DFT results

Mo7W (P2/m, #10); GGA-PBE; lattice parameter along the a axis 2.740 Å; lattice parameter b 8.943 Å; unit-cell edge length c 5.242 Å; mass per unit volume 11.23 g/cm3; average nearest-neighbor distance 2.736 Å; cell angle beta (conventional cell) 100.0 degrees
Mg5SSe3Te (Imm2, #44); r²SCAN; formation enthalpy -1.40 eV per atom
MgHfSi (P63/mmc); PET-MAD-S 1.6 (machine-learned potential); C44 88.90 GPa; ν_H 0.247; polycrystalline longitudinal sound velocity 5.079 km/s; S-wave velocity of the polycrystalline material 2.946 km/s; Debye temperature from elastic constants 374.6 K
AlN (P-6m2, #187); rSCAN; relative energy vs. the wurtzite polymorph 888.3 meV/atom
β-BeO, +1% isotropic strain within the (001) plane; GGA-PBEsol; out-of-plane strain normal to (001) -0.477 %
CaGeCO (P3m1, #156); GGA-PBE; N(E) within ~0.2 eV of E_F 0.986 states/eV per atom; mean Fermi velocity ⟨v_F⟩ 1.680 10⁵ m/s
Cs2Rb2PBr (R-3m, #166), using the Rb2Cs2PCl cell parameters; PET-MAD-S 1.6 (machine-learned potential); G_VRH 4.90 GPa; VRH Young's modulus 13.04 GPa; C11 23.29 GPa; C12 10.94 GPa; C13 9.72 GPa; C33 14.03 GPa
FeBiO3 (R3c, #161); LDA (VWN) (remark: not the ground state); N(E) within ~0.2 eV of E_F 0.671 states/eV per atom; spin polarization around the Fermi energy -61.93 %; maximum site-projected spin moment 2.466 Bohr magnetons; vs experimental value: ordered moment = 4.11 μB (rhombohedrally distorted perovskite, single crystal, for Fe)
InPGe (P6_3/mmc, #194); GGA-PBEsol; mass per unit volume 5.795 g/cm3; average nearest-neighbor distance 2.733 Å; lattice parameter along the a axis 4.370 Å; unit-cell edge length c 7.568 Å; mean P-site bond distance (CN = 3) 2.523 Å
TiZrHf2O8 (P-42m, #111); GGA-PBEsol; lattice parameter along the a axis 5.024 Å; unit-cell edge length c 5.037 Å; mass per unit volume 8.151 g/cm3; average nearest-neighbor distance 1.989 Å; shortest Hf nearest-neighbour distance 2.077 Å; longest Hf bond length in the first coordination shell 2.301 Å
K3Cl2Br (P-6m2, #187); GGA-PBE; mass per unit volume 2.164 g/cm3; average nearest-neighbor distance 3.234 Å; lattice parameter along the a axis 4.460 Å; unit-cell edge length c 11.95 Å; mean K-site bond distance (CN = 6) 3.255 Å
SnCuO2 (P4mm, #99), -1% isotropic strain within the (001) plane; rev-vdW-DF2 (remark: doubtful); N(E) within ~0.2 eV of E_F 0.292 states/eV per atom